{"formula": "In2Ga3P4As", "sg": "Cm", "case": "neutral P vacancy (next to 2 Ga and 2 In), 30-atom cell, from the pure elements", "xc": "PET-OMAD-S (machine-learned potential)", "formation energy E_f [eV]": 2.48}
{"formula": "M-type lutetium orthotantalate", "case": "Cd substituting for Ta (Cd_Ta), x_Cd = 25%", "xc": "optB86b-vdW", "calculated largest spacing between adjacent energy levels near the Fermi level [eV]": 3.598, "calculated gap between the highest occupied and lowest unoccupied levels [eV]": 0.000}
{"formula": "Ge2SeTe", "sg": "R3m", "case": "Br substituting for Te (Br_Te), substitution level 1/7", "xc": "DFT-PBEsol", "ΔE_sub [eV]": 0.11}
{"formula": "L10 VIr", "case": "Zn substituting for vanadium (Zn_V), substitution level 1/16", "xc": "HSEsol", "density of states within about 0.4 eV of the Fermi energy [states/eV per atom]": 0.679}
{"formula": "Mg2CdZn4O7", "sg": "R3m", "case": "neutral Zn vacancy defect (Vac_Zn) (site 3 of 4), 42-atom cell, chemical potentials of the pure elements", "xc": "rMS-RPBEl", "remark": "doubtful: it includes the strain energy of another functional's geometry", "formation energy E_f [eV]": 5.12}
{"formula": "Ni2AgCuIn8", "sg": "P422", "case": "(110) surface, t_film = 4.6 Å", "xc": "DFT-r2SCAN", "E_vac − EF [eV]": 4.25}
{"formula": "K2Na2ThO4", "sg": "C2/m", "case": "Ca substituting for K (Ca_K), substitution level 1/6", "xc": "DFT-PBEsol", "ΔE_sub [eV]": -1.23}
{"formula": "Cd3Zn2Te5", "sg": "Cm", "xc": "PET-MAD-S 1.6 (machine-learned potential)", "G_VRH [GPa]": 16.45, "VRH-averaged elastic modulus E [GPa]": 43.55, "highest Γ-point phonon frequency of the simulation cell [cm-1]": 175.2, "Poisson's ratio (Hill)": 0.324, "polycrystalline longitudinal sound velocity [km/s]": 3.335, "S-wave velocity of the polycrystalline material [km/s]": 1.702}
{"formula": "scheelite-type calcium molybdenum oxide", "sg": "I41/a", "xc": "HSE12s", "calculated largest spacing between adjacent energy levels near the Fermi level [eV]": 5.381, "calculated gap between the highest occupied and lowest unoccupied levels [eV]": 5.381, "lab value": "band gap 4.5 eV (tetragonal scheelite, single crystal, optical absorption)"}
{"formula": "K2AgCoH6", "sg": "P-3m1", "xc": "PET-OMat-S (machine-learned potential)", "G_VRH [GPa]": 15.79, "VRH-averaged elastic modulus E [GPa]": 39.78, "C11 [GPa]": 42.80, "C12 [GPa]": 14.21, "C13 [GPa]": 6.44, "C33 [GPa]": 130.7}
{"formula": "Ti2TaCo3", "sg": "Imma", "case": "(001) surface, t_film = 17.6 Å", "xc": "MGGAC", "density of states within about 0.2 eV of the Fermi energy [states/eV per atom]": 0.794}
{"formula": "CsLaPbF6", "sg": "P3", "xc": "r2SCAN+rVV10", "calculated largest spacing between adjacent energy levels near the Fermi level [eV]": 5.756, "calculated gap between the highest occupied and lowest unoccupied levels [eV]": 5.756}
{"formula": "Rb3TaSe2Po2", "sg": "Fmm2", "case": "(110) surface, 8.5 Å film", "xc": "DFT-HSE06", "calculated direct band gap [eV]": 2.397}
{"formula": "La4CoPd", "sg": "P2/m", "xc": "DFT (LDA)", "density of states within about 0.4 eV of the Fermi energy [states/eV per atom]": 1.097}
{"formula": "CsAuH3", "sg": "I4/mmm", "case": "(100) surface, t_film = 6.2 Å", "xc": "PET-MAD-S 1.6 (machine-learned potential)", "E_surf [J m-2]": 0.19}
{"formula": "Ba2InO3Cl", "sg": "P4/nmm", "case": "(100) surface, 4.2 Å film", "xc": "DFT-PBEsol", "electron affinity χ [eV]": 2.98}